First-principles data

With HSE06, we obtain for orthorhombic niobium ruthenium silicide NbRu6Si5 [Cmmm, no. 65] a calculated energy band gap of 0.0 eV. Calculations on AgCu2Sn4 [R-3m] with HISS yield a calculated energy band gap of 0.0 eV. Calculations on Ag6SbPSe6 [R3] (on the lattice of Ag6SbPS6) with PBEsol yield a calculated energy band gap of 0.0 eV. With MS1, we obtain for hexagonal Y-Ni-Ag compound Y3Ni2Ag3 [P-62m, no. 189] (-2% biaxial strain in the (0001) plane) a calculated energy band gap of 0.0 eV. Calculations on Hf4O4TeS3 [I4mm] (I4mm order with 57% unlike pairs) with DD-RSH-CAM yield a calculated energy band gap of 2.2 eV. With HSE06+D3(BJ), we obtain for SnZnSe2 [P3m1] (at 2 GPa) a calculated energy band gap of 0.7 eV. With HSE06, we obtain for rhombohedral AgInSeTe [R3m, no. 160] (-2.4% biaxial strain in the (0001) plane) a calculated energy band gap of 0.0 eV. Calculations on monoclinic C2H5F6N2Sb [P2_1/c, no. 14] with HSE06+D3 yield a calculated energy band gap of 7.0 eV. With HSE06, we obtain for monoclinic tantalum manganese selenide Ta2MnSe4 [C2/m, no. 12] (spins 120° spiral) a calculated energy band gap of 0.0 eV. Calculations on GeSi8C [R3m] (on the lattice of SnSi8C) with GFN1-xTB (tight binding) (remark: doubtful: so small a gap may close between the k-points) yield a calculated energy band gap of 0.0 eV. With HSE12, we obtain for Mg5OSe4 [Immm] a calculated energy band gap of 2.6 eV. With r²SCAN+D3(BJ), we obtain for Sb2Si3S9 [P63/m] (+2% biaxial strain in the (0001) plane, other dimensions held) a calculated energy band gap of 2.3 eV. Calculations on rhombohedral chromium tin sulfide CrSnS2 [R-3m, no. 166] (spins 120° spiral) with HSE06 yield a calculated energy band gap of 0.0 eV. With GW (G₀W₀@HSE06), we obtain for Cl [Cmce] (+2.25% uniaxial strain along [100], other dimensions held) a calculated energy band gap of 7.0 eV. Calculations on tetragonal Ni-Pd-Al compound Ni2PdAl [P4/mmm, no. 123] with PBEsol+SOC yield a calculated energy band gap of 0.0 eV. With r²SCAN, we obtain for orthorhombic SiSe [Cmc2_1, no. 36] a calculated energy band gap of 0.6 eV. With PBEsol, we obtain for tetragonal Hf-Ti-Nb-Sn compound HfTiNbSn [P4mm, no. 99] (+0.8% biaxial strain in the (001) plane) a calculated energy band gap of 0.0 eV. Calculations on Fe9Al2Zn [P-3m1] with PBEsol yield a calculated energy band gap of 0.0 eV. Experiment gives unstrained CaSnO3 (R-3) a band gap of 4.4 eV (powder, optical absorption). With M08-SO, we obtain for CaSnO3 [R-3] (+2.25% shear strain between [1-100] and [11-20]) a calculated energy band gap of 7.4 eV. With r²SCAN, we obtain for rhombohedral cadmium indium bismuth telluride CdInBiTe [R3m, no. 160] a calculated energy band gap of 0.0 eV. With r²SCAN+D3(BJ), we obtain for monoclinic Sr2SOCl2 [C2, no. 5] a calculated energy band gap of 2.5 eV. Calculations on BaZrPbO5 [C2/c] with HSE06 yield a calculated energy band gap of 2.7 eV. With WC, we obtain for monoclinic zirconium niobium carbide Zr2Nb2C3 [C2/m, no. 12] a calculated energy band gap of 0.0 eV. In the lab, InAs (zincblende, F-43m) shows a band gap of 0.36 eV (300 K, direct). With r²SCAN-L, we obtain for rock-salt InAs a calculated energy band gap of 0.0 eV. Measurements on unstrained SnSe (orthorhombic (GeS-type, Pnma)) find a band gap of 0.99 eV (single crystal, 20 K, x-polarised optical absorption). Calculations on α-SnSe [Pnma] (+3.6% shear strain between [100] and [010]) with r²SCAN+rVV10 yield a calculated energy band gap of 0.9 eV. Calculations on InS2 [P-3m1] with HSE06 yield a calculated energy band gap of 0.0 eV. Calculations on orthorhombic niobium palladium silicide NbPdSi [Pnma, no. 62] with PBEsol+DMFT yield a calculated energy band gap of 0.0 eV. In the lab, V2AlC (P63/mmc) shows a band gap of 0 eV (MAX phase, a metal, no gap). Calculations on V2AlC MAX phase [P6_3/mmc, no. 194] with HSE06 yield a calculated energy band gap of 0.0 eV. With LDA, we obtain for monoclinic ordered SiS0.5Se1.5 [Cm, no. 8] a calculated energy band gap of 2.0 eV. Calculations on monoclinic Cu-Ni-Sn compound Cu2Ni3Sn2 [C2/m, no. 12] with SCAN yield a calculated energy band gap of 0.0 eV. When unstrained Ca3V2O8 (R3c) is measured, the optical gap is 3.55 eV (powder, UV-vis diffuse reflectance onset). Calculations on monoclinic calcium vanadium oxide Ca3V2O8 [C2/m, no. 12] (-2.25% uniaxial strain along [010]) with r²SCAN yield a calculated energy band gap of 3.8 eV. Calculations on Au4In3Sb3 [P3m1] with PBEsol yield a calculated energy band gap of 0.0 eV.